LDA predicts that the (10-10) facet of titanium cobalt silicide (TiCoSi) in P-62m, hexagonal (5.2 Å thick) has a work function of 3.85 eV.
PBE gives the (11-20) facet of intermetallic AgAl in R-3m, rhombohedral (7.3 Å thick) a work function of 4.37 eV.
PBE predicts that the (100) surface of VOTe in Cmmm (12.8 Å film) has a work function of 4.97 eV.
PBEsol gives the (10-10) facet of vanadium tungsten carbide (V2WC3) in P-62c, hexagonal (8.5 Å thick) a work function of 4.13 eV.
PBE+D3(BJ) predicts that a two-dimensional crystal of tin niobium sulfide (SnNb2S6) in C2/m, monoclinic (1L) has a work function of 5.51 eV.
HSE06 predicts that Bi substituting for W in a sheet of WTe2 (under -0.75% of biaxial strain in its plane, 14.3% Bi) (remark: doubtful: the step to a band edge, which was taken from another method's bands, may not hold here) has a work function of 4.59 eV.
PBE predicts that the (100) facet of tantalum niobium telluride (TaNbTe8) in P422, tetragonal (13.0 Å thick) has a work function of 4.62 eV.
PBE predicts that the (010) facet of manganese nickel phosphide (MnNiP) in Pnma, orthorhombic (5.2 Å thick) has a work function of 4.60 eV.
PBE predicts that the (110) surface of RuFe in Pm-3m (10.5 Å film) has a work function of 4.83 eV.
PBEsol gives the (010) facet of intermetallic CoPtNiAl3 in Amm2, orthorhombic (4.1 Å thick) a work function of 4.87 eV.
rev-vdW-DF2 gives a two-dimensional crystal of 1T-vanadium disulfide (1L) a work function of 5.67 eV.
PBEsol gives the (110) facet of TiTaGe2Si2 in F222, orthorhombic (6.3 Å thick) a work function of 4.66 eV.
PBEsol gives the (100) surface of PdAg2 in C2/m (6.9 Å film) a work function of 4.92 eV.
PBE gives the (111) facet of L12 ScPd3 in Pm-3m, cubic (9.1 Å thick) a work function of 4.40 eV.
HSEsol gives the (11-20) facet of manganese telluride (MnTe) in P6_3/mmc, hexagonal (8.3 Å thick) (remark: not the ground state; doubtful: this k-mesh is coarse for a metal) a work function of 4.74 eV. When MnTe (P63mc) is measured, the work function is 4.2 eV (film, UPS).
PBEsol predicts that the (010) surface of Li2CuO2 in Immm (7.4 Å film) has a work function of 3.21 eV.
PBEsol predicts that the (110) facet of intermetallic MgZrRuGa in F-43m, cubic (9.1 Å thick) has a work function of 3.59 eV.
rSCAN gives a two-dimensional crystal of tin mercury sulfide (SnHgS2) in R3m, rhombohedral (number of layers: 3) (remark: doubtful) a work function of 6.70 eV.
r2SCAN gives the (001) facet of face-centered tetragonal indium (6.8 Å thick) (remark: doubtful) a work function of 4.27 eV. In the lab, In (tetragonal, I4/mmm) shows a work function of 4.12 eV.
LDA gives the (100) facet of intermetallic RhCuAl4 in I422, tetragonal (8.9 Å thick) a work function of 4.43 eV.
LDA predicts that the (110) facet of intermetallic CoAuCuIn in F-43m, cubic (4.3 Å thick) has a work function of 4.78 eV.
PBE gives the (10-10) facet of tungsten nickel silicide (W2Ni3Si) in P6_3/mmc, hexagonal (12.3 Å thick) a work function of 4.71 eV.
PBEsol gives a (001) thin film of intermetallic InGaBi2 (about 15 Å thick, with arsenic in place of the outermost bismuth) a work function of 5.06 eV.
PBEsol predicts that the (110) facet of half-Heusler ScPdSb in F-43m, cubic (11.1 Å thick) has a work function of 3.93 eV.
r2SCAN+rVV10 gives the (11-20) facet of nickel trialuminide (NiAl3) in R-3m, rhombohedral (7.2 Å thick) a work function of 4.35 eV.
PBEsol gives the (110) facet of B2 CoFe in Pm-3m, cubic (7.9 Å thick) a work function of 4.99 eV.
r2SCAN+rVV10 predicts that the (100) surface of Pb3Si2C in I-4m2 (4.1 Å film) has a work function of 4.66 eV.
LDA gives the (110) facet of intermetallic NbMo in I4_1/amd, tetragonal (4.5 Å thick) a work function of 4.59 eV.
LDA predicts that a (110) thin film of cobalt aluminide (CoAl) (around 8 Å in thickness) has a work function of 5.11 eV.
PBE+rVV10L gives a two-dimensional crystal of tungsten rhenium selenide (WReSe4) in Cm, monoclinic (1L) a work function of 4.35 eV.
PBE gives the (001) facet of palladium nickel germanide (PdNiGe) in P4/nmm, tetragonal (18.6 Å thick) a work function of 4.30 eV.
PBE predicts that the (11-20) facet of O3-sodium cobalt oxide in R-3m, rhombohedral (7.3 Å thick) has a work function of 3.36 eV.